Computed values

Crystal, Symmetry, Method, Result, measured
(0001)-oriented hexagonal As1 Cu1 Li2 surface, P6₃/mmc, r2SCAN meta-GGA, electron work function 1.78 eV, -
trigonal Cr2 Pt1 Se6, P3̄1m, r2SCAN+rVV10, ρ 6.89 g cm⁻³; energy above the convex hull of competing phases 48 meV/atom; E_coh 3.86 eV/atom; D(E_F) 0.43 per eV per atom, -
cubic ordered Hf₀.₇₅Ti₀.₂₅Ru, Im3̄m, r2SCAN meta-GGA, enthalpy of formation -0.83 eV/atom, -
rhombohedral ordered GeTe₀.₈₇₅Se₀.₁₂₅, R3m, r2SCAN+D4, computed E_P at the smallest direct gap 1.15 eV, -
SnSe, P-3m1, HSE06 hybrid DFT, enthalpy of formation -0.35 eV/atom, "SnSe (Pnma): formation enthalpy -91 kJ/mol (298 K, thermochemical tables)"
orthorhombic Li3 P1 S4, Pmn2₁, "Meep, on r2SCAN+rVV10 with the gap of HSE06", wire-grid PER at 193 nm 37.3 dB; transmittance of the wire-grid polariser at a wavelength of 193 nm 24 %, -
(221)-oriented orthorhombic B8 Na1 Y1 surface, Cmmm, r2SCAN meta-GGA, γ_surf 1.87 J/m^2, -
(010)-oriented orthorhombic Ir2 Sb2 Ta1 Y1 surface, Pmn2₁, r2SCAN meta-GGA, IP 3.35 eV, -